Within HSEsol, a neutral S interstitial in Al2SeS (P-6m2) (under +1.5% of biaxial strain in the (0001) plane (on the ordered crystal's own axes), 32-atom cell) is found to have a computed largest eigenvalue gap in the neighborhood of the Fermi level of 1.846 eV and a computed ε(lowest unoccupied) − ε(highest occupied) of 1.846 eV.
Pb4SnSe3Te2 (Cm) was studied in HSE06, where its computed largest eigenvalue gap in the neighborhood of the Fermi level equals 0.736 eV and its computed ε(lowest unoccupied) − ε(highest occupied) equals 0.736 eV.
Within PBE+D3(BJ), neutral S_Se in SeS₂ (C2) (24 atoms per supercell) (remark: doubtful) is found to have a computed largest eigenvalue gap in the neighborhood of the Fermi level of 1.280 eV.
beta-Ge₃N₄ (P6₃/m) was studied in WC, where its computed largest eigenvalue gap in the neighborhood of the Fermi level equals 2.082 eV and its computed ε(lowest unoccupied) − ε(highest occupied) equals 2.082 eV.
As substituting for Se in Se (P3121) (under +3% of biaxial strain in the (0001) plane, 1 in 27) was studied in PBE+D3(BJ), where its computed largest eigenvalue gap in the neighborhood of the Fermi level equals 0.277 eV and its computed ε(lowest unoccupied) − ε(highest occupied) equals 0.000 eV. Experimentally, undoped Se (hexagonal, P3121) has a band gap of 1.74 eV (300 K, direct).
Sc_Al (site 4 of 4) in Al₂GaN₃ (P3m1) (8.33% Sc substitution) was studied in HSE03, where its computed largest eigenvalue gap in the neighborhood of the Fermi level equals 4.392 eV and its computed ε(lowest unoccupied) − ε(highest occupied) equals 4.392 eV. As measured, Al2GaN3 (alloy, P63mc) has a band gap of 4.87 eV (film, optical transmittance and reflectance).
N substituting for C in 3C-SiC (F-43m) (1 in 16) was studied in PBE0, where its computed largest eigenvalue gap in the neighborhood of the Fermi level equals 1.858 eV and its computed ε(lowest unoccupied) − ε(highest occupied) equals 0.000 eV. In experiments on undoped SiC (3C, F-43m), the band gap is 2.2 eV (298 K).
Within rev-vdW-DF2, B_Si in zincblende Si₀.₅Ge₀.₅ (on 1 of 16 sublattice sites) is found to have a computed largest eigenvalue gap in the neighborhood of the Fermi level of 0.478 eV and a computed ε(lowest unoccupied) − ε(highest occupied) of 0.000 eV. Experiment gives Si0.5Ge0.5 (alloy, amorphous) an optical gap of 1.45 eV (film, hydrogenated a-Si,Ge:H, about 50 at.% Ge, glow discharge, Tauc plot).